Simulation summary

With r2SCAN+rVV10, we obtain for the barium manganese hafnium selenide Ba$_2$MnHfSe$_5$ (Cmc2$_1$, #36) (T = 600 K) a v$_{median}$ of heat carriers along the axis of largest κ of 1.4 km/s and a median heat-carrier lifetime in the most thermally conductive direction of 4.1 ps. Calculations on the calcium platinum oxide Ca$_2$PtO$_4$ (Cmmm, #65) with r2SCAN yield an O a-axis RMS displacement at 298 K of 0.080 Å, a root-mean-square displacement of oxygen atoms along b at 298 K of 0.078 Å and a root-mean-square displacement of oxygen along the c axis at 298 K of 0.072 Å. Calculations on orthorhombic YF3 (Pnma) (at 300 K) with r2SCAN yield a lattice thermal conductivity of 4.4 W/m·K, an isotopically pure κ$_{ph}$ of 4.4 W/m·K, a lattice thermal conductivity at a grain size of 100 nm of 3.6 W/m·K, a phonon thermal diffusivity of 1.5 mm²/s, a ρc_v of 2.96 MJ/(m³ K) and a heat-capacity-weighted anharmonic linewidth (% of frequency) of 2.5. Calculations on calcium hexafluoroplatinate (R-3, #148) (T = 300 K) with r2SCAN yield a frequency at which the normalised accumulated lattice thermal conductivity reaches 50% of 42 1/cm and a frequency at which the normalised accumulated lattice thermal conductivity reaches 90% of 245 1/cm. Calculations on BaSnGe$_3$O$_9$ (P-6c2, #188) with r2SCAN yield a low-frequency dielectric constant of 8.8. Experiment gives BaSnGe3O9 (P-6c2) a static permittivity of 8.53 (powder, microwave measurement at 14.41 GHz). Calculations on conduction-band electrons in strontium magnesium zinc fluoride SrMgZnF$_6$ (P-31c, #163) with r2SCAN + spin-orbit coupling yield a thermopower S with 1e+18 carriers/cm³ at 300 K of -414 uV/K, a thermopower S with 1e+19 carriers/cm³ at 300 K of -221 uV/K and a thermopower S with 1e+20 carriers/cm³ at 300 K of -73 uV/K. With r2SCAN + spin-orbit coupling, we obtain for the strontium tin sulfide SrSnS$_2$ (P2$_1$/c, #14) a σ/τ in the direction of maximum conductivity at zero doping and T = 900 K of 0.00088 ×10¹⁸ per Ω m s, a second-largest eigenvalue of the σ/τ tensor at zero doping and 900 K of 0.00034 ×10¹⁸ per Ω m s and an electrical conductivity divided by relaxation time (undoped, third-best conducting axis, 900 K) of 0.00031 ×10¹⁸ per Ω m s. Calculations on mobile holes (h⁺) in α-magnesium pyrovanadate (P2$_1$/c, #14) with r2SCAN + spin-orbit coupling (remark: The holes are so heavy that they may hop rather than move in bands, which the calculation assumes) yield a thermopower S with 1e+18 carriers/cm³ at 900 K of 817 uV/K, a thermopower S with 1e+19 carriers/cm³ at 900 K of 619 uV/K, a thermopower S with 1e+20 carriers/cm³ at 900 K of 420 uV/K and a thermopower S with 1e+21 carriers/cm³ at 900 K of 223 uV/K. With r2SCAN, we obtain for ordered GeSe$_{0.25}$S$_{0.75}$ (P-1, #2) a temperature derivative of the conduction band minimum energy at 300 K without thermal expansion of -0.18 meV/K, a zero-point shift ΔE$_{CBM}$ excluding lattice expansion of -34 meV and a CBM renormalization at 300 K without thermal expansion of -71 meV. Calculations on TiSnF6 (C2/c) with r2SCAN yield a band center of the strongest IR absorption of 495 1/cm, an intensity of the strongest infrared line of 920 km/mol, a total infrared intensity of 4764 km/mol and a maximum polar LO phonon wavenumber of 696 1/cm. Calculations on potassium cuprate(III) (Cmcm, #63) with r2SCAN yield a F$_{vib}$(50 K) of 59 meV atom⁻¹, a F$_{vib}$(100 K) of 57 meV atom⁻¹, a F$_{vib}$(200 K) of 44 meV atom⁻¹, a F$_{vib}$(298 K) of 23 meV atom⁻¹, a F$_{vib}$(600 K) of -78 meV atom⁻¹ and a F$_{vib}$(1000 K) of -269 meV atom⁻¹. Calculations on mobile holes (h⁺) in MoO$_2$Cl$_2$·H$_2$O (Pmn2$_1$, #31) with HSE06 + spin-orbit coupling yield a thermopower S with 1e+18 carriers/cm³ at 300 K of 772 uV/K, a thermopower S with 1e+19 carriers/cm³ at 300 K of 574 uV/K, a thermopower S with 1e+20 carriers/cm³ at 300 K of 378 uV/K and a thermopower S with 1e+21 carriers/cm³ at 300 K of 195 uV/K. Calculations on the europium nickel arsenide EuNi$_2$As$_2$ (I4/mmm, #139) with r2SCAN yield a Eu-projected mean phonon frequency of 97 1/cm, a Ni-projected mean phonon frequency of 150 1/cm and an As-projected mean phonon frequency of 167 1/cm. With HSE06 + spin-orbit coupling, we obtain for holes in Ba3InRhO6 (R-3c) a thermopower S with 1e+18 carriers/cm³ at 900 K of 810 uV/K, a thermopower S with 1e+19 carriers/cm³ at 900 K of 612 uV/K, a thermopower S with 1e+20 carriers/cm³ at 900 K of 413 uV/K and a thermopower S with 1e+21 carriers/cm³ at 900 K of 213 uV/K. Calculations on AgAlTe2 (Pmn21) with r2SCAN+rVV10 yield a constant-volume specific heat (Cv, 298 K) of 0.242 J/g·K. Calculations on InSbSe (Pm) (at 600 K) with r2SCAN+rVV10 yield a κ$_L$,a of 0.92 W/m·K, a κ$_L$ along b of 2.9 W/m·K and a LTC along the c-axis of 0.46 W/m·K. Calculations on intermetallic Ca$_2$Ni$_2$Rh (Immm, #71) with r2SCAN yield a temperature coefficient of resistance (TCR) at 300 K of 0.36 % per K, a resistivity ρ at T = 77 K of 2.2 μΩ cm, a resistivity of a 8 nm nanowire along the most favorable of the three axes at 300 K of 20 μΩ cm, a current-weighted MFP at 300 K of 17 nm, a τ$_{Drude}$ (300 K) of 29 fs and an electronic thermal conductivity κ$_e$ at 300 K estimated using the Wiedemann-Franz law of 53 W/m·K. With HSE06, we obtain for nickel niobate (C2/m, #12) an optical dielectric constant of 5.40, a refractive index of 2.32, a n$_{max}$ − n$_{min}$ of 0.329, a sub-gap reflectivity R of 0.159 and an α$_e$ of 14.5 Å³ per formula unit. Calculations on intermetallic LaPt$_5$ (P6/mmm, #191) with PBEsol + spin-orbit coupling yield an a-axis resistivity at 300 K of 45 μΩ cm and a c-axis resistivity at 300 K of 19 μΩ cm. Calculations on conduction-band electrons in magnesium sesquicarbide (C2/m, #12) with HSE06 + spin-orbit coupling yield a (PF/τ)_max (300 K) of 11 ×10¹⁰ W/(m K² s), a (PF/τ)_max (600 K) of 30 ×10¹⁰ W/(m K² s) and a (PF/τ)_max (900 K) of 56 ×10¹⁰ W/(m K² s). Calculations on KScSeS (R3m, #160) (T = 600 K) with r2SCAN yield a lattice contribution to the thermal conductivity along a within one grain of size 100 nm of 2.2 W/m·K, a κ$_L$ along b in a single 100 nm grain of 2.2 W/m·K and a lattice thermal conductivity κ$_L$ of an individual 100 nm crystallite along the c axis of 1.1 W/m·K. Calculations on the strontium lanthanum silver sulfide SrLaAgS$_3$ (P2$_1$/m, #11) with r2SCAN+rVV10 yield a mean onsite force constant of the silver atoms of 57 N/m, a mean onsite force constant of the strontium atoms of 70 N/m, a mean onsite force constant of the lanthanum atoms of 123 N/m and a mean onsite force constant of the sulfur atoms of 91 N/m. With HSE06, we obtain for AgTiTeO$_6$ (C2/c, #15) an optical dielectric constant of 5.27, a refractive index of 2.30, a n$_{max}$ − n$_{min}$ of 0.191, a sub-gap reflectivity R of 0.155 and an α$_e$ of 15.7 Å³ per formula unit. With r2SCAN, we obtain for Al$_5$As$_3$S$_3$ (Pmm2, #25) a highest lattice vibrational frequency of 552 1/cm, a highest long-wavelength LO phonon frequency ω$_{LO}$ of 551 1/cm, an average phonon frequency of 258 1/cm, a Debye temperature from the mean phonon frequency of 495 K, a widest gap in the phonon density of states of 40 1/cm and a zero-point energy of 48.0 meV atom⁻¹. With r2SCAN+U, we obtain for CuMn(PO$_4$)$_2$ (P2$_1$/m, #11) (T = 600 K) a median phonon mean free path for heat conduction of 3.2 nm, a median group velocity of heat-carrying phonons of 2.6 km/s and a thermal-conductivity-weighted median phonon lifetime of 1.1 ps. Calculations on ScV3O9 (C2/c) with r2SCAN yield a percent a-axis strain at 1% volumetric strain of 0.45, a per cent change in b-axis length for a unit-cell volume change of 1 per cent of 0.14 and a % change in c per 1% change in cell volume of 0.46. Calculations on the calcium indium oxide Ca$_9$In$_3$O$_2$ (C2/m, #12) with r2SCAN yield a Ca–O nearest-neighbor distance of 2.31 Å and a Ca–In nearest-neighbor distance of 3.43 Å. With r2SCAN + spin-orbit coupling, we obtain for mobile holes (h⁺) in B1 neodymium antimonide (remark: The undoped crystal's own electrons and holes change the coefficient by 10 μV/K or more up to 10²¹ per cm³ at 300 K, up to 10²¹ at 600 K and up to 10²¹ at 900 K, and the second set's often at heavier doping and lower temperature too. Those values, of which some even have their sign reversed, hang on the overlap, and on giving electrons and holes the same relaxation time. r2SCAN can close a real gap. In the DFT code and without spin-orbit coupling, HSE06 gives these bands no gap) a thermopower S with 1e+18 carriers/cm³ at 300 K of -8 uV/K, a thermopower S with 1e+19 carriers/cm³ at 300 K of -8 uV/K, a thermopower S with 1e+20 carriers/cm³ at 300 K of -7 uV/K and a thermopower S with 1e+21 carriers/cm³ at 300 K of 8 uV/K. With r2SCAN, we obtain for the copper aluminum chromium sulfide CuAlCr$_4$S$_8$ (F-43m, #216) a Cu-projected mean phonon frequency of 129 1/cm, an Al-projected mean phonon frequency of 321 1/cm, a Cr-projected mean phonon frequency of 236 1/cm and a S-projected mean phonon frequency of 280 1/cm. Calculations on Cd$_4$Te$_2$SeS (I-42m, #121) with r2SCAN+rVV10 and r2SCAN yield a mean energy of the longitudinal polar phonons of 26 meV. Calculations on intermetallic ErZn$_{12}$ (I4/mmm, #139) with r2SCAN yield an ω$_p$ of 5.9 eV, an rms Fermi velocity √⟨v_F²⟩ of 1.09 ×10⁶ m/s, an ω$_{log}$ of 12 meV, a root-mean-square phonon energy ħω_2 weighted by electron–phonon coupling of 15 meV, an EPC constant λ × second moment of the phonon energy ⟨ω²⟩ of 65 meV² and a phonon energy at which the cumulative electron-phonon coupling λ(ω) reaches half its total of 12 meV. With r2SCAN and HSE06, we obtain for V4O5(AsO4)2 (P1) a max. thickness-shear k² of 4.2 %, a largest effective transverse piezoelectric coefficient of a clamped film of 0.85 C/m2 and a maximum energy harvesting figure of merit of 5.4 GPa.